r2SCAN+rVV10 run on AgO8S2Se (C2/m) finished: per-atom electron population of the occupied O(2p) states = 4.8, O 2p-band center vs. VBM (occupied states) = -4.05 eV
r2SCAN+rVV10 run on Ag2Cs2Po4Zr (C222) finished: energy offset between the first and second valence bands = 0.54 eV
r2SCAN+rVV10 run on SSe2Sr3 (P-3m1) finished: K/G = 1.51, longitudinal wave speed cL = 4.65 km s⁻¹, sound velocity vT (shear mode) = 2.76 km s⁻¹, vm = 3.05 km s⁻¹, TD = 295 K, amorphous limit of the lattice thermal conductivity = 0.59 W/mK
r2SCAN meta-GGA run on C2MgNaO6 (R-3) finished: magnetic moment = 0.10 Bohr magnetons per atom
r2SCAN+U shifted to the HSE06 gap run on CaFeO8P2Sr (P-1) finished: direct absorption onset at α = 1 μm⁻¹ = 4.45 eV, calculated absorption onset energy minus bandgap = 0.41 eV, direct absorption onset at α = 10 μm⁻¹ = 6.72 eV, direct contribution to the absorption coefficient at 589 nm = 0.00 per μm, ideal PCE at 0.5 μm absorber thickness (direct transitions only) = 0.0 %
r2SCAN+U run on FeNiO8P2 (R3) finished: electron DOS effective mass = 5.5 m0, 300 K effective density of conduction-band states NC = 3.3e+20 per cm³, energy difference from the first conduction band to the next with the same spin = 0.11 eV, hole density-of-states effective mass = 20 m0, effective valence band density of states (300 K) = 2.2e+21 per cm³, energy offset ΔE to the next same-spin valence band = 0.00 eV
r2SCAN+U run on CeF6Na2Rb (R3) finished: electron DOS effective mass = 39 m0, 300 K effective density of conduction-band states NC = 6.1e+21 per cm³, energy difference from the first conduction band to the next with the same spin = 0.00 eV, spin splitting between the conduction band edges = 0.52 eV, hole density-of-states effective mass = 36 m0, effective valence band density of states (300 K) = 5.5e+21 per cm³
HSE06 hybrid DFT run on paramontroseite O2V (Pnma) finished: calculated bandgap = 2.38 eV; vs experiment: O2V (monoclinic M1, P21/c): band gap = 0.6 eV
r2SCAN meta-GGA run on double perovskite Ba2O6TaYb finished: main component Vzz of the EFG tensor at Ba = -0.17 ×10²¹ V/m², Ba quadrupolar asymmetry parameter ηQ = 0.00, unsigned quadrupole coupling constant (QCC) of Ba = 0.970 MHz, Ba NQR frequency ν_NQR (highest line) = 0.485 MHz, main component Vzz of the EFG tensor at Ta = -0.64 ×10²¹ V/m², Ta quadrupolar asymmetry parameter ηQ = 0.00
r2SCAN meta-GGA run on PrRu4As12 (Im-3) finished: average atomic basin volume of praseodymium from Bader analysis = 20.0 Å^3, average atomic basin volume of ruthenium from Bader analysis = 16.5 Å^3, average atomic basin volume of arsenic from Bader analysis = 18.8 Å^3
r2SCAN meta-GGA run on EuO3Ti (I4/mcm) finished: unsigned quadrupole coupling constant (QCC) of Ti = 0.872 MHz, Ti NQR frequency ν_NQR (highest line) = 0.187 MHz
r2SCAN meta-GGA run on FeIrNiZn (I-4m2) finished: mean imaginary dielectric constant ε₂ due to interband transitions at wavelengths of 800 to 2500 nm = 24
r2SCAN+rVV10 run on ordered La3PTe0.5S1.5 (C2/m) finished: Im ε_inter at ħω = 3 eV = 4.8, Im ε_inter at ħω = 5 eV = 7.0
r2SCAN+rVV10 run on C16H19NO3 (P-1) finished: E above hull = 234 meV/atom, atomisation energy per atom = 4.78 eV/atom, theoretical density = 1.36 g/cc
r2SCAN meta-GGA run on AgSbSe2 (C2/c) finished: electron effective mass = 0.20 m0
r2SCAN meta-GGA run on Bi2LaO4Se (P4/mmm) finished: unscreened plasma energy of the conduction electrons = 2.02 eV, lowest bare plasma energy over all polarisations = 0.86 eV, ħω of the lowest plasmon = 1.08 eV, width of the transparent window on the high-energy side of the plasmon = 0.02 eV, opaque-surface solar absorptance α_sol = 77 %, daylight transmission at 10 nm thickness = 83 %